| crystal | symmetry | system | functional | remark | result | experimental value |
|---|---|---|---|---|---|---|
| In2GaAlO6 | P-6m2 | - | PBE0 | - | calculated largest gap near E_F 4.304 eV; calculated HOMO-LUMO gap 4.304 eV | - |
| AlCoRhTi (1 1 0) surface | P4mm, #99 | t_film = 8.5 Å | DFT (PBE) | - | vacuum work function 4.45 eV | - |
| Zn2Hg2CdTe5 | Imm2, #44 | neutral vacancy on the Zn sublattice (site 1 of 2), 30-atom supercell, referenced to the pure elements | PW91 | doubtful: it includes the strain energy of another functional's geometry | formation energy 1.86 eV | - |
| tantalum(V) oxide (Ta2O5) | Cmmm, #65 | N incorporated on the O sublattice (site 3 of 3), 20% N substitution | DFT-LDA | - | calculated largest gap near E_F 1.360 eV; calculated HOMO-LUMO gap 0.000 eV | undoped Ta2O5 (phase not stated): band gap = 4.0 eV |
| nickeline (nickel monoarsenide) | - | (11-20) surface, t_film = 7.2 Å | PET-OMAD-S (machine-learned potential) | - | specific surface energy 1.10 J/m2 | - |
| Al3GaSc2N6 (1 0 0) surface | C2/m, #12 | t_film = 13.6 Å | r2SCAN meta-GGA | - | IP 3.87 eV | - |
| ordered WSe1.5Te0.5 | Pmc21, #26 | - | HSE06@PBE | - | calculated E_g 1.19 eV | - |
| P | Cmce | - | PBE+D3(BJ) | - | V/N 17.6 Å^3/atom | volume = 19.03 Å³/atom (293 K, diffraction) |
| ZnCd2SeTe2 (0 1 0) surface | Imm2, #44 | t_film = 6.6 Å | DFT (PBEsol) | - | conduction band minimum below the vacuum level 4.02 eV | - |
| Ni2GeSi | Pmm2 | - | DFT-LDA | - | isotropic aggregate V_S 2.481 km/s; Debye temperature Θ_D from the average sound velocity 367.6 K | - |
| FeB-type hafnium monosilicide (1 0 0) surface | - | t_film = 3.4 Å | DFT-LDA | - | vacuum work function 3.01 eV | - |
| TiNiSi2 | - | (001) film, about 10 Å thick (on the ordered crystal's own axes) | DFT (PBEsol) | - | D(E) averaged from about 0.2 eV below to about 0.2 eV above E_F 0.668 states/eV per atom | - |
| HgMg3S2Te2 | P3m1 | (11-20) surface, 6.5 Å film | WC | doubtful: it includes the strain energy of another functional's geometry | specific surface energy 0.37 J/m2 | - |
| Nb2Mn2O7 | C2/m, #12 | - | DFT (PBEsol) | not the ground state | formation energy -2.19 eV/atom | - |
| Si2CGe (11-20) surface | R3m, #160 | t_film = 6.7 Å | r2SCAN meta-GGA | - | vacuum work function 4.66 eV | - |
| NiMnCoFe (1 1 0) surface | P4mm, #99 | t_film = 8.2 Å | DFT (PBE) | - | specific surface energy 1.99 J/m2 | - |
| GaP | I-4m2 | Zn substituting for Ga, under +2.4% of biaxial strain in the (001) plane, 1 in 16 | DFT (PBEsol) | - | a-axis lattice constant 3.936 Å; c-axis length 5.300 Å; avg. dopant–NN distance (4 neighbors) 2.358 Å; change in cell volume per atom -0.319 % | - |
| NiPdSi2 | P21, #4 | - | r2SCAN meta-GGA | - | D(E) averaged from about 0.2 eV below to about 0.2 eV above E_F 0.270 states/eV per atom | - |
| Al4Sr (1 0 0) surface | I4/mmm, #139 | t_film = 8.9 Å | DFT (PBE) | - | specific surface energy 0.79 J/m2 | - |
| BN | F-43m | (110) surface, 8.9 Å film | HSE06 hybrid DFT | - | calculated E_g 3.72 eV | bulk BN (zincblende, F-43m): band gap = 6.4 eV (300 K, indirect) |
| As2Te3 | - | Se substituting for As (6-fold site) in a sheet, 1 in 12 | PBE+rVV10L | doubtful: it includes the strain energy of another functional's geometry | ΔE_sub 0.85 eV | - |
| Ti4CN (1 0 0) surface | C2/m, #12 | t_film = 13.4 Å | DFT-LDA | - | vacuum work function 4.04 eV | - |
| AgInI4 | P2/m | sheet, 2 layers | HSE06 hybrid DFT | - | conduction band minimum below the vacuum level 4.81 eV | - |
| magnesium dichloride (MgCl2) | P42/mnm, #136 | neutral vacancy on the Mg sublattice, Mg-rich chemical potentials, 24 atoms per supercell, biaxial ε_∥ = -1% in (001) | DFT (PBE) | - | formation energy 7.64 eV | - |
| copper (Cu) | - | (0001) thin film, roughly 15 angstroms thick | DFT (PBE) | - | a-axis lattice constant 2.578 Å; average nearest-neighbor distance 2.554 Å; thickness t measured between outermost atomic centres 12.49 Å | - |
| zirconium cobalt trihydride (ZrCoH3) | Cmcm, #63 | (1 0 0) surface, t_film = 3.5 Å | PET-OMat-S (machine-learned potential) | - | specific surface energy 1.31 J/m2 | - |
| NiTeSe (11-20) surface | P3m1, #156 | t_film = 3.7 Å | WC | doubtful: the result may owe much to the strain of another method's geometry | IP 4.67 eV | - |
| chalcopyrite LiInTe2 | I-42d | - | HSE06 hybrid DFT | - | calculated largest gap near E_F 2.330 eV; calculated HOMO-LUMO gap 2.330 eV | band gap = 1.5 eV (tetragonal, direct) |
| InAuAsCl (1 0 0) surface | Pmn21, #31 | t_film = 8.1 Å | DFT (PBE) | - | IP 5.52 eV | - |
| TiHf2N3 | C2/m, #12 | Cl incorporated on the N sublattice (site 2 of 2), on 1 of 15 sublattice sites | DFT (PBEsol) | - | a-axis lattice constant 5.463 Å; b-axis length 9.423 Å; c-axis length 3.179 Å; avg. dopant–NN distance (6 neighbors) 2.446 Å; change in cell volume per atom 3.110 % | - |
| VNb2TaO8 | P-1, #2 | - | CHGNet 0.3.0 (machine-learned potential) | - | Debye temperature Θ_D from the average sound velocity 384.5 K | - |
| WGeSi | C2/m, #12 | Al incorporated on the Si sublattice, on 1 of 12 sublattice sites | DFT (PBEsol) | - | a-axis lattice constant 8.663 Å; b-axis length 3.260 Å; c-axis length 6.519 Å; avg. dopant–NN distance (10 neighbors) 2.683 Å; change in cell volume per atom 0.387 % | - |